Calculated properties

1. Ba2GdNbO6 (I4/m): PBE0 formation energy -3.18 eV per atom
2. NaLiHSiB3O8 (P21/c): r²SCAN+D3 elastic constant C33 131 GPa, elastic constant C44 35.2 GPa, elastic constant C66 31.0 GPa
3. xenotime holmium phosphate: PBE0 lattice constant a 6.879 Å, lattice constant c 5.984 Å [measured: a = 6.901, c = 6.031 Å (zircon)]
4. samarium chromite (Pnma): DFT-LDA volume 10.7 Å³ per atom [measured: SmCrO3 (Pm-3m): volume 11.50 Å³/atom (diffraction)]
5. V2GeC (P63/mmc): RPBE (remark: the same as without the splitting, since it is a metal in RPBE) highest phonon at Γ with LO-TO splitting 660 cm⁻¹
6. CaMg2Bi2 (P-3m1), r2SCAN+rVV10 optimized structure: CAM-B3LYP computed band gap 3.34 eV
7. hcp cadmium: optB86b-vdW longitudinal speed of sound 2.95 km/s, transverse speed of sound 1.45 km/s, Debye temperature 171 K [measured: longitudinal speed of sound 2.78 km/s (bulk (plate) velocity), transverse speed of sound 1500 m/s (from measured elastic properties), Debye temperature 160 K (representative value)]
8. orthorhombic SrPbO3 (Pnma): rVV10 volume 15.5 Å³ per atom [measured: volume 14.54 Å³/atom (diffraction)]
9. CeOs4P12 (Im-3): revPBE+D3 isotropic shear modulus 128 GPa, isotropic Young's modulus 317 GPa, isotropic Poisson's ratio 0.236, elastic constant C11 378 GPa, elastic constant C12 111 GPa, elastic constant C13 111 GPa
10. europium diselenide (I4/mcm): PBE+D3 (remark: in its own antiferromagnetic order) net magnetic moment 0.00 μB per atom [measured: saturation moment per atom 2.333 μB (tetragonal, single crystal, in a saturating field, 2 K, isothermal magnetisation)]
11. c-zirconium(IV) nitride (I-43d): LAK lattice constant a 6.853 Å [measured: a = 6.74 Å (cubic (c-Zr3N4))]
12. β-iron selenide (P4/nmm): PBE0 Debye temperature 152 K [measured: Debye temperature 223 K (in the orthorhombic phase below about 90 K, from the low-temperature heat capacity, on a single crystal)]